DFT results

Crystal	Symmetry	System	Method	Theoretical Eg^dir [eV]	experiment
Si3GeSn2	I-4m2	-	PBE0@PBE	1.369	-
trigonal ScGaAlN3	P3m1	-	DFT (PBEsol)	2.558	-
reidite (ZrSiO4)	-	(001) surface plane, 10.5-Å-thick slab	DFT (PBE)	4.295	-
(11-20)-oriented 2H-ScCuO2 surface	-	6.4-Å-thick slab	HSEsol	3.483	bulk ScCuO2 (3-layer polytype, R-3m): optical gap 3.88 eV (powder, UV-vis absorption spectra)
(010)-oriented orthorhombic CdHgZnS3 surface	Imm2	5.9-Å-thick slab	PBE0@PBE	3.123	-
(100)-oriented monoclinic SiO2 surface	P2_1	13.1-Å-thick slab	HSE06@PBE	3.686	bulk SiO2 (P42/mnm): optical gap 8.75 eV (single crystal, 290 K, optical absorption threshold)
CdHgSSe	R3m	(11-20) surface, 8.5 Å film	HSEsol	1.817	-
(110)-oriented MgO surface	-	6.0-Å-thick slab	HSE06@PBE	3.603	bulk MgO (rock-salt, Fm-3m): band gap 7.8 eV (approximate)
(100)-oriented tetragonal GaAl4As5 surface	I-4	9.0-Å-thick slab	DFT (PBE)	0.567	-
(10-11)-oriented ilmenite-type MgGeO3 surface	R-3	8.2-Å-thick slab	DFT (PBE)	1.966	bulk MgGeO3 (Pbca): optical gap 5.68 eV (polycrystal, 295 K, diffuse reflectance)
GaS	P63mc	sheet, 2 layers	PBE0@PBE	3.704	bulk GaS (P63/mmc): smallest direct gap 2.8 eV (298 K, approximate one-photon absorption edge)
(11-20)-oriented rhombohedral Al2O3 surface	R3m	9.0-Å-thick slab	SCAN	4.188	bulk Al2O3 (R-3c): band gap 9.0 eV